{"compound": "ordered Mo0.5W0.5SeTe", "space_group": "P3m1, no. 156", "method": "rVV10", "calculated Eg^dir [eV]": 1.024}
{"compound": "Ga4SiO8", "space_group": "C2/m, no. 12", "system": "biaxially strained by +3% in the (001) plane", "method": "DFT (PBEsol)", "remark": "without LO-TO splitting", "top zone-centre optical mode [1/cm]": 839}
{"compound": "CoTeI", "space_group": "Pmmn, no. 59", "system": "under 3 GPa", "method": "vdW-DF2", "calculated band-gap energy [eV]": 0.00}
{"compound": "K2Cd2STe2", "space_group": "C2/m", "method": "PET-OMAD-S (machine-learned potential)", "formation energy per atom [eV/atom]": -0.77}
{"compound": "Zr2AuAg", "space_group": "P4mm, no. 99", "method": "AM05", "cell volume per atom [Å3/atom]": 19.3}
{"compound": "Fe2CoGe", "space_group": "P4/mmm, no. 123", "method": "DFT (r2SCAN)", "remark": "doubtful", "bulk modulus [GPa]": 140}
{"compound": "cubic rhenium trioxide", "system": "uniaxial [111] strain of +1.5%, laterally clamped", "method": "DFT (PBEsol)", "ρ(300 K) [μΩ cm]": 5.6, "measured": "unstrained ReO3 (Pm-3m): resistivity 9.2 μΩ cm (295 K)"}
{"compound": "YTiPt", "space_group": "P4/nmm, no. 129", "method": "PET-OMat-S (machine-learned potential)", "lowest q = 0 optical phonon frequency ν_opt (minus sign if imaginary) [1/cm]": 68.66}
{"compound": "Pb2HfSnO6", "space_group": "Imm2, no. 44", "method": "MACE-MPA-0 (machine-learned potential)", "formation energy per atom [eV/atom]": -2.08}
{"compound": "aluminium phosphide", "space_group": "P4_2/mnm, no. 136", "system": "uniaxial [001] strain of +3%, laterally clamped", "method": "PET-OMAD-S (machine-learned potential)", "energy difference ΔE with respect to the unstrained lattice [meV atom⁻¹]": 8.773, "σ (uniaxial, tension positive) [GPa]": 4.324}
{"compound": "Ta4TiW5", "space_group": "P4/mmm, no. 123", "method": "AM05", "remark": "doubtful: it includes the strain energy of another functional's geometry", "formation energy per atom [eV/atom]": -0.05}
{"compound": "BaMnWO6", "space_group": "P312", "method": "PBEsol+U", "maximum atom-resolved spin moment [μ_B]": 3.103}